As measured, NbO2 (I41/a) has a volume of 11.72 Å³/atom (diffraction). Within PBEsol, rutile niobium(IV) oxide in P4$_{2}$/mnm is found to have a mean atomic volume of 11.6 Å³/atom. Measurements on TaVO5 (Pnma) find a volume of 16.19 Å³/atom (diffraction). Within SevenNet-l3i5 (machine-learned potential), TaVO$_{5}$ in P2$_{1}$/m is found to have a mean atomic volume of 13.4 Å³/atom. Within PBE+U, KNiZrF7 in Cmcm is found to have a mean atomic volume of 14.7 Å³/atom. Within LDA, A15 Ta$_{3}$Si is found to have a mean atomic volume of 15.9 Å³/atom. In2AlAsSb2 in Pm was studied in r2SCAN, where its mean atomic volume equals 30.9 Å³/atom. When BaZrO3 (Pm-3m) is measured, the volume is 14.73 Å³/atom (diffraction). Within PBE, cubic perovskite BZO is found to have a mean atomic volume of 15.1 Å³/atom. Within PET-OMAD-S (machine-learned potential), YIn$_{2}$AlN$_{4}$ in P2/m is found to have a mean atomic volume of 12.0 Å³/atom. wolframite-type scandium orthoniobate (+1% biaxial strain in the (001) plane) was studied in PET-OMAD-S (machine-learned potential), where its mean atomic volume equals 11.6 Å³/atom. Within LDA, NbCrCSi in Pmm2 is found to have a mean atomic volume of 11.8 Å³/atom. Cd$_{2}$PF in R$\bar{3}$m (at 2.5 GPa) was studied in PBEsol, where its mean atomic volume equals 15.7 Å³/atom. In experiments on unstrained HfB2 (P6/mmm), the volume is 9.90 Å³/atom (diffraction). Within PBEsol, AlB2-type hafnium diboride in P6/mmm (-1.6% uniaxial strain along [0001]) is found to have a mean atomic volume of 9.6 Å³/atom. Within GFN1-xTB (tight binding), SnSi2 in P3m1 is found to have a mean atomic volume of 25.1 Å³/atom. Within optB88-vdW, D023 titanium trialuminide is found to have a mean atomic volume of 15.8 Å³/atom. Rb$_{5}$Sr$_{2}$Bi$_{3}$ in I4/mmm was studied in r2SCAN, where its mean atomic volume equals 47.7 Å³/atom. ZnTiCO in R3m (+1% biaxial strain in the (10-10) plane) was studied in PET-OMat-S (machine-learned potential), where its mean atomic volume equals 12.9 Å³/atom. Within PBEsol, CuGaCd in Pmmm is found to have a mean atomic volume of 17.7 Å³/atom. half-Heusler TiPtGe was studied in LDA, where its mean atomic volume equals 16.9 Å³/atom. HfVSiGe in Pmm2 was studied in PET-OMat-S (machine-learned potential), where its mean atomic volume equals 16.2 Å³/atom. ordered GaTe$_{0.25}$Se$_{0.25}$S$_{0.5}$ in Pm was studied in PBEsol, where its mean atomic volume equals 25.6 Å³/atom. Hg$_{2}$ZnSSe$_{2}$ in Cm was studied in MACE-MPA-0 (machine-learned potential), where its mean atomic volume equals 27.0 Å³/atom. Within PET-OMAD-S (machine-learned potential), CaGa2P2 in P63/mmc (at 1 GPa) is found to have a mean atomic volume of 20.2 Å³/atom. When Cr2O3 (R-3c) is measured, the volume is 9.62 Å³/atom (diffraction). Within MACE-MPA-0 (machine-learned potential), Cr2O3 in R-3c is found to have a mean atomic volume of 10.3 Å³/atom. CaCdHg$_{6}$S$_{8}$ in P$\bar{4}$2m (at 4 GPa) was studied in SevenNet-0 (machine-learned potential), where its mean atomic volume equals 25.6 Å³/atom. As measured, AgTaO3 (R3c) has a volume of 12.10 Å³/atom (diffraction). Within PBE, AgTaO3 in Pm-3m is found to have a mean atomic volume of 12.5 Å³/atom.